Q: What does r²SCAN give for Al3AsSb2 in Imm2 (at 4.5 GPa) (remark: without LO-TO splitting)?
A: The highest phonon wavenumber at q = 0 (without LO–TO splitting) is 376 cm⁻¹.

Q: What does PET-OMat-S (machine-learned potential) give for MgSe2 in R-3m ((0001) biaxial strain, ε = +3.6%) (remark: without LO-TO splitting)?
A: The highest phonon wavenumber at q = 0 (without LO–TO splitting) is 264 cm⁻¹.

Q: What does r2SCAN+D3(BJ) give for LuBrI2 in P21/m?
A: The shortest bond length from I to its first coordination sphere is 2.994 Å and the longest I bond length in the first coordination shell is 3.027 Å.

Task: estimate the PET-OMAD-S (machine-learned potential) result for BaMg in Pm-3m.
Answer: GH 9.90 GPa, E_Hill 24.74 GPa, elastic stiffness c11 23.16 GPa, elastic stiffness c12 13.04 GPa, elastic stiffness c44 15.49 GPa and Hill-averaged Poisson ratio 0.249

Q: What does GGA-PBEsol give for ordered Sn0.8Ge0.1Si0.1 in I-4?
A: The DOS near EF (about ±0.2 eV) is 0.035 states/eV per atom.

Task: estimate the r²SCAN result for PbBe4SSe4 in I-4m2 (in the CdBe4SSe4 lattice) (remark: without LO-TO splitting).
Answer: highest phonon wavenumber at q = 0 (without LO–TO splitting) 601 cm⁻¹

Task: estimate the GGA-PBEsol result for SrSn5 in P6/mmm.
Answer: density 6.829 g/cc, mean nearest-neighbour (NN) spacing 3.117 Å, lattice parameter a 5.370 Å, unit-cell edge length c 6.633 Å and mean distance between the Sn site and its first-shell neighbors 3.382 Å

As measured, unstrained SnO2 (P42/mnm) has a band gap of 3.6 eV (300 K, optical).
Q: What does HSE give for pyrite-type SnO2 in Pa-3 (shear strain of +0.75% between the [110] and [001] directions)?
A: The calculated E_gap is 2.66 eV.

Task: estimate the r2SCAN+D3(BJ) result for PdGe2TeS4Se in P1.
Answer: softest optical mode frequency at q = 0 (negative if unstable) 88.47 cm⁻¹

Task: estimate the HSE result for HfNb3Sn2 in Amm2.
Answer: softest optical mode frequency at q = 0 (negative if unstable) 86.42 cm⁻¹

Task: estimate the GGA-PBEsol result for La2Hf2O7 in C2/m.
Answer: heat of formation -3.45 eV per atom

Task: estimate the r²SCAN result for SrPb3S4 in R-3m.
Answer: lattice parameter a 4.241 Å, unit-cell edge length c 41.57 Å, density 6.443 g/cc and mean nearest-neighbour (NN) spacing 2.994 Å